Computed values

Experimentally, Cu2ZnGeSe4 (I-4) has a = 5.607, c = 11.04 Å (powder XRD). B3LYP gives kesterite-type Cu2ZnGeSe4 a cell parameter a of 5.743 angstrom and a unit-cell edge length c of 11.316 angstrom.
As measured, Re (P63/mmc) has a = 2.76 Å (hexagonal). LDA gives hexagonal close-packed Re a cell parameter a of 2.737 angstrom and a unit-cell edge length c of 4.417 angstrom.
Experiment gives MnSe2 (Pa-3) a = 6.42 Å (pyrite). B3LYP gives pyrite-type MnSe2 a cell parameter a of 6.565 angstrom.
In the lab, Sc5Pb3 (P63/mcm) shows a = 8.467, c = 6.158 Å (diffraction). GGA-PBEsol gives Sc5Pb3 (P63/mcm) a cell parameter a of 8.447 angstrom and a unit-cell edge length c of 6.102 angstrom.
r²SCAN+D4 gives K2Mo2O7 (P-1, triclinic) a cell parameter a of 6.937 angstrom, a lattice parameter b of 7.210 angstrom, a unit-cell edge length c of 7.519 angstrom, an angle between the b and c axes of 82.39 °, a lattice angle β of 68.01 ° and an angle between the a and b axes of 85.48 °.
Measurements on Pd(IO3)2 (Pbca) find a = 5.839, b = 6.037, c = 15.071 Å (293 K, diffraction, on the paper's own axes). BLYP gives Pd(IO3)2 (Pbca) (remark: it relaxed far from the starting structure) a cell parameter a of 6.736 angstrom, a lattice parameter b of 7.044 angstrom and a unit-cell edge length c of 14.698 angstrom.
When Cd4P2I3 (Pbca) is measured, a = 12.654, b = 12.89, c = 12.725 Å (diffraction, on the paper's own axes). optB86b-vdW gives Cd4P2I3 (Pbca) a cell parameter a of 12.630 angstrom, a lattice parameter b of 12.967 angstrom and a unit-cell edge length c of 12.724 angstrom.
AM05 predicts that KH3Se2O6 (Pbcn, orthorhombic) has a cell parameter a of 16.523 angstrom, a lattice parameter b of 6.534 angstrom and a unit-cell edge length c of 6.501 angstrom.
Experimentally, RuIn3 (P42/mnm) has a = 7.003, c = 7.247 Å (diffraction). HSEsol gives RuIn3 (P42/mnm) a cell parameter a of 6.943 angstrom and a unit-cell edge length c of 7.191 angstrom.
In experiments on Ru2Si3 (Pbcn), a = 10.991, b = 8.905, c = 5.495 Å (diffraction, on the paper's own axes). rVV10 gives orthorhombic Ru2Si3 a cell parameter a of 11.227 angstrom, a lattice parameter b of 9.068 angstrom and a unit-cell edge length c of 5.610 angstrom.
When ZrSiS (P4/nmm) is measured, a = 3.544, c = 8.055 Å (tetragonal layered, powder XRD). r²SCAN+rVV10 predicts that ZrSiS (P4/nmm, tetragonal) has a cell parameter a of 3.543 angstrom and a unit-cell edge length c of 8.112 angstrom.
In the lab, Ni2HfSn (Fm-3m) shows a = 6.237 Å (AlCu2Mn type, powder). HSE06+D3 predicts that full-Heusler Ni2HfSn (Fm-3m, cubic) has a cell parameter a of 6.140 angstrom.
As measured, ZrCl3 (P63/mcm) has a = 6.383, c = 6.139 Å. vdW-DF-cx predicts that ZrCl3 (P63/mcm, hexagonal) has a cell parameter a of 6.451 angstrom and a unit-cell edge length c of 6.007 angstrom.
As measured, NaB15 (Imma) has a = 5.847, b = 10.298, c = 8.415 Å (diffraction, on the paper's own axes). GGA-PBEsol gives NaB15 (Imma, orthorhombic) a cell parameter a of 5.815 angstrom, a lattice parameter b of 10.262 angstrom and a unit-cell edge length c of 8.363 angstrom.
Measurements on Ba3Ta2Se9 (P21/c) find a = 7.358, b = 12.374, c = 17.593 Å (monoclinic Ba3TM2Se9 type, 273 K, single-crystal XRD, on the paper's own axes). vdW-DF2 gives Ba3Ta2Se9 (P21/c, monoclinic) a cell parameter a of 7.695 angstrom, a lattice parameter b of 12.835 angstrom, a unit-cell edge length c of 18.331 angstrom and a lattice angle β of 97.00 °.
As measured, MgTa2O6 (P42/mnm) has a = 4.719, c = 9.2 Å (tri-rutile, powder, diffraction). LDA predicts that MgTa2O6 (P42/mnm, tetragonal) has a cell parameter a of 4.683 angstrom and a unit-cell edge length c of 9.103 angstrom.
Experimentally, Ba3Tb2P4S16 (Pbcn) has a = 19.113, b = 10.261, c = 12.616 Å (293 K, diffraction, on the paper's own axes). GGA-PBE gives Ba3Tb2P4S16 (Pbcn, orthorhombic) a cell parameter a of 19.419 angstrom, a lattice parameter b of 10.439 angstrom and a unit-cell edge length c of 12.803 angstrom.
In experiments on CdIn2O4 (Fd-3m), a = 9.167 Å (spinel). MS2 predicts that cubic spinel CdIn2O4 has a cell parameter a of 9.196 angstrom.
As measured, NaBr (Fm-3m) has a = 5.973 Å (299 K, X-ray diffraction). BLYP predicts that rock salt NaBr has a cell parameter a of 6.125 angstrom.
When Tl2S (R3) is measured, a = 12.2, c = 18.17 Å (distorted anti-CdI2 type, synthetic). r²SCAN predicts that Tl2S (R3) has a cell parameter a of 12.345 angstrom and a unit-cell edge length c of 18.774 angstrom.
Measurements on Ca3Al2Si3O12 (Ia-3d) find a = 11.851 Å (garnet, 298 K, X-ray diffraction). RPBE gives Ca3Al2Si3O12 (Ia-3d, cubic) a cell parameter a of 12.077 angstrom.
In experiments on GdIn3 (Pm-3m), a = 4.606 Å (powder, 297 K, X-ray diffraction). r²SCAN+D3 predicts that GdIn3 (Pm-3m, cubic) has a cell parameter a of 4.598 angstrom.
When MgTe (P63mc) is measured, a = 4.529 Å (wurtzite). r²SCAN-L gives wurtzite MgTe (P63mc) a cell parameter a of 4.560 angstrom and a unit-cell edge length c of 7.406 angstrom.
Experimentally, MoC (P63/mmc) has a = 2.932, c = 10.97 Å (γ′, hexagonal, x-ray diffraction). r²SCAN predicts that TiP-type MoC has a cell parameter a of 3.025 angstrom and a unit-cell edge length c of 10.562 angstrom.
PBE+D3 gives antigorite (Mg48Si34O85(OH)62) (remark: it relaxed far from the starting structure) a cell parameter a of 7.226 angstrom, a lattice parameter b of 9.268 angstrom, a unit-cell edge length c of 43.540 angstrom and a lattice angle β of 90.98 °.
r²SCAN gives AgVO2(IO3)2 (Pccn) a cell parameter a of 10.695 angstrom, a lattice parameter b of 17.814 angstrom and a unit-cell edge length c of 14.133 angstrom.
Experimentally, AuSn4 (Ccce) has a = 6.516 Å (298 K, Bond X-ray diffractometry, on the paper's own axes). HSEsol predicts that eta-AuSn4 (Ccce, orthorhombic) has a cell parameter a of 6.514 angstrom, a lattice parameter b of 11.669 angstrom and a unit-cell edge length c of 6.469 angstrom.
Measurements on NaInSe2 (R-3m) find a = 3.972, c = 20.89 Å (powder, X-ray diffraction). GGA-PBEsol gives NaInSe2 (R-3m, rhombohedral) a cell parameter a of 3.973 angstrom and a unit-cell edge length c of 20.887 angstrom.
Experiment gives RbC8 (Fddd) a = 4.94, c = 22.73 Å (KC8 type, on the paper's own axes). optB88-vdW predicts that RbC8 (Fddd) has a cell parameter a of 4.965 angstrom, a lattice parameter b of 8.600 angstrom and a unit-cell edge length c of 22.559 angstrom.
As measured, Li2CO3 (C2/c) has a = 8.361, b = 4.977, c = 6.196 Å (298 K, neutron powder diffraction, on the paper's own axes). PBE+D3 gives zabuyelite (Li2CO3) (C2/c, monoclinic) a cell parameter a of 8.345 angstrom, a lattice parameter b of 4.978 angstrom, a unit-cell edge length c of 6.132 angstrom and a lattice angle β of 114.75 °.
In experiments on La3Se4 (I-43d), a = 9.048 Å (diffraction). r²SCAN+D4 predicts that La3Se4 (I-43d, cubic) has a cell parameter a of 9.071 angstrom.
Measurements on Ag5SbS4 (Cmc21) find a = 7.84, b = 12.47, c = 8.54 Å (diffraction, on the paper's own axes). vdW-DF-cx gives Ag5SbS4 (Cmc21) a cell parameter a of 7.777 angstrom, a lattice parameter b of 12.287 angstrom and a unit-cell edge length c of 8.356 angstrom.